First-principles data

Calculations on LiMg2Pd in Fm-3m with DFT (PBE) yield an average DOS within approximately ±0.2 eV of the Fermi level of 0.405 states/eV per atom and a ⟨v_F⟩ of 8.290 10⁵ m/s.
Calculations on MoC in P63mc with DFT (r2SCAN) yield an average DOS within approximately ±0.2 eV of the Fermi level of 0.388 states/eV per atom.
With rev-vdW-DF2, we obtain for SnTaMoSe6 in P3m1 a calculated density of 7.070 g/cm3, a nearest-neighbor distance averaged over all atoms of 2.629 Å, a cell parameter a of 3.575 Å, a lattice constant c of 18.45 Å and an average distance from the Ta site to its 6 nearest neighbors of 2.624 Å.
With SevenNet-l3i5 (machine-learned potential), we obtain for Mo2As3 (molybdenum arsenide) in No. 12 a volume of 17.7 Å³/atom.
Experiment gives KMgBi (P4/nmm) a band gap of 0.02 eV (single crystal, 5.2 K, scanning tunnelling spectroscopy). With HSEsol, we obtain for intermetallic KMgBi in No. 129 a calculated direct gap E_g,dir of 1.002 eV.
Calculations on ordered Hf1.5Zr0.5NbN3 in No. 156 with PET-OMat-S (machine-learned potential) (remark: without LO-TO splitting) yield a highest phonon wavenumber at q = 0 (without LO–TO splitting) of 538 cm⁻¹.
With DFT (PBE), we obtain for Cs2PbZnBr6 (cesium lead zinc bromide) in No. 123 (under an applied pressure of 1.5 GPa) a calculated direct gap E_g,dir of 1.963 eV.
Experimentally, MgGeO3 (Pbca) has an optical gap of 5.68 eV (polycrystal, 295 K, diffuse reflectance). With DFT-LDA, we obtain for ilmenite-type MgGeO3 a calculated electronic band gap of 4.20 eV.
With revPBE, we obtain for InCuO in Cmme (remark: doubtful: it relaxed to a cell whose proportions differ from the given one's by over 8%) a volume of 19.2 Å³/atom.
With PET-OMat-S (machine-learned potential), we obtain for MnPt6Ni5 in P4/mmm (remark: without LO-TO splitting) a highest phonon wavenumber at q = 0 (without LO–TO splitting) of 265 cm⁻¹.
Calculations on CoAgSi2 (cobalt silver silicide) in No. 26 (biaxial ε_∥ = -2%, (100) plane) with DFT (PBEsol) yield a cell parameter a of 3.450 Å, a unit-cell edge length b of 5.971 Å, a lattice constant c of 5.268 Å, a calculated density of 6.824 g/cm3, a nearest-neighbor distance averaged over all atoms of 2.305 Å and a distance from cobalt to the closest atom in its first coordination shell of 2.233 Å.
Calculations on Mn3Cu3ZnAl5 in P4mm (+1.6% uniaxial strain along [100]) with DFT (PBEsol) yield a volume of 12.8 Å³/atom.
Calculations on ordered W0.5Mo0.5BiI in No. 187 with rev-vdW-DF2 yield a volume of 25.7 Å³/atom.
Calculations on Sb2MnFeO6 in No. 146 with DFT (PBE) (remark: not the ground state) yield a volume of 13.1 Å³/atom.
Calculations on ordered In0.5Ga0.25Al0.25N in No. 156 (uniaxial [0001] strain of -1.2%) with PBE0@PBE yield a calculated direct gap E_g,dir of 2.189 eV.
Calculations on ordered Sc0.6Ga0.4N in No. 139 with PET-OMAD-S (machine-learned potential) yield a volume of 10.5 Å³/atom.